Computed values

LaAuGe in #187 / DFT-r2SCAN / enthalpy of formation: -0.95 eV/atom
AgTaSe$_3$ in #62 / DFT-HSE06 / theoretical band gap: 0.58 eV
MnVO$_4$ in #65 / r2SCAN+U / largest site-resolved magnetic moment: 2.75 μ_B / μ_0M_s: 0.81 T / absolute value of the spin polarization at E$_F$: 100 % / E(lowest non-FM order) − E(FM): 10 meV per magnetic atom
ZnO / DFT-r2SCAN / average volume per atom: 11.9 Å3/atom [measured: volume = 11.90 Å³/atom (298 K, diffraction)]
Ti2H3 in P-4m2 / DFT-PBEsol / magnetization M: 0.00 μB/atom
KPO3 in Pnma / DFT-r2SCAN / enthalpy of formation: -2.44 eV/atom [measured: KPO3 (monoclinic, P21/c): formation enthalpy = -1246 kJ/mol]
layered antiperovskite Li$_7$O$_2$Br$_3$ in #139 / DFT-r2SCAN / enthalpy of formation: -1.84 eV/atom
Sc2ZnGe in Fm-3m / DFT-r2SCAN / average volume per atom: 18.3 Å3/atom